Computed values

| crystal | space group | system | method | remark | volume per atom [Å^3/atom] | experimental value |
|---|---|---|---|---|---|---|
| MgLaAgPb₂ | I4̄m2, No. 119 | - | r²SCAN | - | 27.2 | - |
| delta-Sb₂Te | - | - | HSE06+D3(BJ) | - | 29.6 | - |
| ReFeCoGe | F4̄3m, No. 216 | - | PBEsol | - | 12.3 | - |
| RhIn₃ | Cmcm, No. 63 | at p = 4 GPa | PET-MAD-S 1.6 (machine-learned potential) | - | 19.6 | - |
| Ta₂GaSe₂ | R3̄m, No. 166 | - | r2SCAN+D3(BJ) | - | 19.5 | - |
| B1 titanium monocarbide | - | uniaxially strained by -1% along [110] | r²SCAN | - | 10.1 | unstrained TiC (Fm-3m): volume 10.13 Å³/atom (diffraction) |
| Ta₂SnS₄Se₂ | P3m1, No. 156 | under biaxial strain of +1.2% in the (0001) plane | rev-vdW-DF2 | - | 21.9 | - |
| ordered Si₀.₂Ge₀.₈ | R3̄m, No. 166 | - | r²SCAN | - | 22.2 | - |
| Nb₃Co₄Ge₂Si₂ | Immm, No. 71 | - | HSE06 | - | 13.1 | - |
| monoclinic tungsten violet oxide | - | under biaxial strain of -0.75% in the (001) plane | PET-MAD-S 1.6 (machine-learned potential) | - | 13.0 | unstrained W18O49 (P2/m): volume 13.16 Å³/atom (diffraction) |
| C₄Cl₆Ge₂O₄Ru | P2₁/c, No. 14 | at p = 2 GPa | optB88-vdW | - | 19.3 | C4Cl6Ge2O4Ru (P21/c) at ambient pressure: volume 22.58 Å³/atom (diffraction) |
| TaNbCo₃Al₃ | P4mm, No. 99 | under biaxial strain of -1% in the (001) plane | r²SCAN | - | 13.6 | - |
| TiPtSi₂ | Pmmm, No. 47 | uniaxially strained by -1% along [010] | PBEsol | - | 13.9 | - |
| GeIBr | C2/m, No. 12 | - | rev-vdW-DF2 | - | 32.9 | - |
| Mg₂HgO₃ | P2/m, No. 10 | - | r2SCAN-L | - | 11.4 | - |
| Co4Ga3Al | R-3m | - | r²SCAN | - | 11.4 | - |
| Al4B3Sb7 | Imm2 | - | r²SCAN | - | 24.3 | - |
| xenon | P6₃/mmc, No. 194 | - | HSE06+D3 | doubtful: the cell may not be fully relaxed | 72.0 | - |
| K2PdHg2Cl8 | C2/m | - | r²SCAN | - | 27.0 | - |
| SnPbSeTe | I4̄m2, No. 119 | - | MACE-MPA-0 (machine-learned potential) | - | 31.7 | - |
| ordered V₃Sn₀.₅Ge₀.₅ | Pm3̄, No. 200 | - | SevenNet-0 (machine-learned potential) | - | 14.4 | - |
| BeZn3TeS3 | Imm2 | Cm order with 42% unlike pairs | rSCAN | - | 20.2 | - |
| C₂N₂S₃ | Pnma, No. 62 | at p = 2 GPa | r2SCAN+D3(BJ) | - | 16.8 | C2N2S3 (Pnma) at ambient pressure: volume 20.20 Å³/atom (diffraction) |
| Y₂ScGaN₄ | I4̄m2, No. 119 | - | PBEsol | - | 12.5 | - |